Compound & Symmetry & measured & Theory & Remark & Result \\
\hline
Ba2PdPt3Al4 & P-4m2 & - & r2SCAN meta-GGA & - & formation energy -0.91 eV/atom \\
Fe$_6$RhIr & No. 123 & - & r2SCAN meta-GGA & - & absorption of a small sphere in water (400 to 700 nm) 13 μm²/μm³; absorption of a small sphere in water (700 to 1350 nm) 5.1 μm²/μm³ \\
RuRh2Pt & R-3m & - & HSE06 hybrid DFT & - & theoretical band gap 0.00 eV \\
Ra$_2$PmRuO$_6$ & No. 225 & - & HSE06 hybrid DFT & 4f levels left out & theoretical least direct gap 2.36 eV \\
In$_2$USnBr$_8$ & No. 2 & - & r2SCAN+U shifted to the HSE06 gap & - & theoretical onset above band gap 0.10 eV; onset of direct absorption at 10 per μm 3.82 eV; direct absorption at 589 nm 1.1 per μm; efficiency of an ideal solar cell 0.5 μm thick by direct absorption 17.7 % \\
Y$_2$Ti$_2$O$_7$ & No. 4 & Y2Ti2O7 (Fd-3m): refractive index 2.34 (quoted bulk value) & r2SCAN shifted to the HSE06 gap & - & refractive index at 589 nm (at 4° from c) 2.16; refractive index at 589 nm (nearly perpendicular to the bc plane) 2.19; refractive index at 589 nm (along b) 2.23 \\
MnIr$_2$Te$_6$ & No. 12 & - & r2SCAN meta-GGA & - & field gradient Vzz (Mn) -0.78 ×10²¹ V/m²; field gradient's asymmetry (Mn) 0.34; quadrupole coupling size (Mn) 6.20 MHz; highest NQR line (Mn) 1.82 MHz \\
KCaPrCl$_6$ & No. 163 & - & r2SCAN+rVV10 & - & hole mass (in the ab plane) 13 m_e; hole mass (along c) 1.7 m_e \\
LaRhAgSn$_2$ & No. 129 & - & r2SCAN meta-GGA & - & nearest neighbours (Rh–Sn) 2.57 Å; nearest neighbours (Ag–Sn) 2.81 Å; nearest neighbours (La–Sn) 3.46 Å \\
Y$_3$Ni$_4$Sn$_4$ & No. 71 & - & r2SCAN meta-GGA & - & interband ε2 (3 eV) 11; interband ε2 (5 eV) 9.1 \\
Heusler Ru$_2$MnGe & - & ordered moment 3.8 μB (for Mn, neutron diffraction) & r2SCAN meta-GGA & - & largest spin moment within a sphere 3.37 μB \\
AgSb & No. 12 & - & r2SCAN meta-GGA & - & volume 24.4 Å³/atom \\
CrTi(PO4)3 & P1 & - & r2SCAN+U shifted to the HSE06 gap & - & theoretical onset above band gap 0.04 eV; onset of direct absorption at 10 per μm 1.33 eV; direct absorption at 589 nm 31 per μm; efficiency of an ideal solar cell 0.5 μm thick by direct absorption 30.7 % \\
TiPd2 & I4/mmm & - & r2SCAN meta-GGA & - & formation energy -0.65 eV/atom \\
LiMg$_2$NpO$_6$ & No. 146 & - & r2SCAN shifted to the HSE06 gap & - & onset of direct absorption at 1 per μm 3.06 eV; theoretical onset above band gap 0.00 eV; onset of direct absorption at 10 per μm 4.15 eV; direct absorption at 589 nm 0.00 per μm; efficiency of an ideal solar cell 0.5 μm thick by direct absorption 3.7 % \\
Ti$_2$NbN & No. 166 & - & r2SCAN meta-GGA & - & electrons per atom (filled shells, Ti 3d) 2.7; band centre from the Fermi level (filled shells, Ti 3d) -2.15 eV; electrons per atom (filled shells, Nb 4d) 4.3; band centre from the Fermi level (filled shells, Nb 4d) -1.54 eV; electrons per atom (filled shells, N 2p) 4.1; band centre from the Fermi level (filled shells, N 2p) -5.35 eV \\
Rb$_3$TeO$_4$F & No. 215 & - & r2SCAN meta-GGA & - & theoretical least direct gap 3.72 eV; theoretical band gap with spin-orbit coupling 3.71 eV \\
C$_{11}$H$_{14}$N$_2$O$_6$S & No. 4 & - & r2SCAN+rVV10 & - & hole mass (along a) 4.2 m_e \\
K$_4$LiPu$_3$O$_{12}$ & No. 229 & - & r2SCAN meta-GGA & - & nearest neighbours (Pu–O) 1.87 Å; nearest neighbours (Li–O) 2.36 Å; nearest neighbours (K–O) 2.99 Å \\
PrTbYb$_2$S$_6$ & No. 11 & - & r2SCAN+rVV10 & 4f moments left out & log moment slope with log volume -0.23; hydrostatic bulk modulus 76.5 GPa \\
Li2Cu2PoO6 & C2/m & - & r2SCAN meta-GGA & - & theoretical band gap 0.90 eV \\
YPd2Au & P4/mmm & - & r2SCAN meta-GGA & metallic, and in good metals electrons carry most of the heat & bulk over shear modulus 2.72; longitudinal sound speed 4.17 km/s; transverse sound speed 2.07 km/s; mean sound speed 2.32 km/s; Debye temperature 265 K; minimum lattice thermal conductivity 0.68 W/(m K) \\
FrHgF$_3$ & No. 221 & - & HSE06 hybrid DFT & - & theoretical band gap 2.36 eV \\
Ba$_5$Al$_5$Si & No. 187 & - & r2SCAN meta-GGA & - & mean Bader basin volume (Ba) 30.7 Å³; mean Bader basin volume (Al) 27.6 Å³; mean Bader basin volume (Si) 53.7 Å³ \\
FeNi$_5$P & No. 123 & - & r2SCAN meta-GGA & metallic, and in good metals electrons carry most of the heat & bulk over shear modulus 2.14; longitudinal sound speed 6.48 km/s; transverse sound speed 3.48 km/s; mean sound speed 3.88 km/s; Debye temperature 517 K; minimum lattice thermal conductivity 1.5 W/(m K) \\
ZnFeO$_3$ & No. 2 & - & r2SCAN+U & - & nearest neighbours (Fe–O) 1.82 Å; nearest neighbours (Zn–O) 1.97 Å \\
Pd8Sn2S & Immm & - & r2SCAN meta-GGA & - & permittivity at 633 nm (ε1) -4.9; permittivity at 633 nm (ε2) 23 \\
Ra2ScIrO6 & Fm-3m & - & r2SCAN meta-GGA & - & mean Bader charge (Ra) 1.62 e; mean Bader charge (Sc) 2.07 e; mean Bader charge (Ir) 1.98 e; mean Bader charge (O) -1.22 e \\
BaV$_2$Cl$_6$ & No. 162 & - & r2SCAN+U+rVV10 shifted to the HSE06 gap & - & refractive index at long wavelengths 1.75; electronic permittivity 3.06; refractive index at 589 nm 1.78; birefringence at long wavelengths 0.006; birefringence at 589 nm 0.007; Abbe number 41 \\
Y$_3$Pd$_4$Ge$_4$ & No. 71 & - & r2SCAN meta-GGA & - & colour CIELAB (L*) 73; colour CIELAB (a*) 1; colour CIELAB (b*) 0.00; colour CIELAB (C*) 1 \\
NiRuIr4 & Pmmm & - & r2SCAN meta-GGA & - & mean Bader basin volume (Ni) 9.8 Å³; mean Bader basin volume (Ru) 12.5 Å³; mean Bader basin volume (Ir) 14.7 Å³ \\
CuC$_2$S$_2$O$_6$F$_6$ & No. 2 & - & r2SCAN+rVV10 & - & largest spin moment within a sphere 0.74 μB \\